DFT (PBE) run on Zr2CO (space group Imma) finished: density of states within about 0.4 eV of the Fermi level = 0.316 states/eV per atom, energy relative to the R-3m order = 43.47 meV/atom
DFT (PBEsol) run on TiCr2NbO8 (space group Cmmm), on the lattice of TiRu2NbO8 finished: density of states within about 0.4 eV of the Fermi level = 0.291 states/eV per atom, spin polarisation near the Fermi level = 98.65 %, largest spin moment on one atom = 2.011 μB
GW (G0W0 from PBE) run on Hg3S2Te (space group C2), +3.6% biaxial strain in the (100) plane, other dimensions held finished: calculated smallest direct gap = 1.406 eV
PET-OMat-S (machine-learned potential) run on ZnGeN2 (space group Ima2), at 20 GPa finished: volume = 10.2 Å³/atom; vs expt.: ZnGeN2 (Pna21) at ambient pressure: volume = 11.40 Å³/atom (diffraction)
DFT (PBE) run on ScInGa2O6 (space group R3), +1.5% shear strain between [1-100] and [11-20] (remark: doubtful) finished: hole mass (harmonic mean over directions) = 1.772 m_e
DFT (PBEsol) run on cubic WO3, +0.5% biaxial strain in the (001) plane finished: calculated band gap = 0.51 eV; vs expt.: unstrained WO3 (P21/c): band gap = 2.6 eV
vdW-DF2 run on Si7C (space group Cm) finished: density of states within about 0.2 eV of the Fermi level = 0.079 states/eV per atom
SevenNet-l3i5 (machine-learned potential) run on Nowotny–Juza LiMgAs finished: volume = 20.0 Å³/atom
DFT (PBEsol) run on matlockite-type PbFBr finished: density = 7.847 g/cm³, mean distance to the nearest neighbour = 2.748 Å, lattice constant a = 4.146 Å, lattice constant c = 7.538 Å, mean distance from the Pb site to its 4 nearest neighbours = 2.539 Å; vs expt.: a = 4.19, c = 7.61 Å (E0_1 type)
PBE+D3(BJ) run on In2BiF (space group P4/nmm), -2.4% biaxial strain in the (001) plane finished: lattice constant a = 3.975 Å, density = 7.753 g/cm³, mean distance to the nearest neighbour = 2.784 Å, shortest distance from F to its first shell of neighbours = 2.457 Å, longest distance from F to its first shell of neighbours = 2.457 Å
PBE+D3(BJ) run on InGaNAs (space group I2_12_12_1) finished: shear modulus (Hill average) = 38.26 GPa, Young's modulus (Hill average) = 99.92 GPa, Poisson's ratio (Hill average) = 0.306, Vickers hardness (empirical estimate) = 5.777 GPa, longitudinal speed of sound in a polycrystal = 4.818 km/s, transverse speed of sound in a polycrystal = 2.548 km/s
GFN1-xTB (tight binding) run on InGa2Al3P6 (space group Cm), -1.6% uniaxial strain along [001] finished: volume = 22.3 Å³/atom